Simulation summary

TaSi3C4 (P-43m) by DFT-PBE -> calculated band gap 0.0 eV
BiSb3Se2Te4 (Cm), freestanding sheet, 1 layer by DFT-HSE06 -> ionization energy 5.3 eV
Ag3In2BiO6 (C2/m) by DFT-PBE -> hole mass (harmonic mean over directions) 1.560 m_e, shear modulus (Hill average) 27.22 GPa, Young's modulus (Hill average) 74.87 GPa, highest zone-centre vibration of the computed cell 545.6 cm⁻¹, energy of mixing from AgInO2 and AgBiO2 in the R-3m structure -6.996 meV/atom, Poisson's ratio (Hill average) 0.375
germanium triphosphide (R-3m) by DFT-PBEsol -> volume 17 Å³ per atom; vs experimental value: volume 17.81 Å³/atom (diffraction)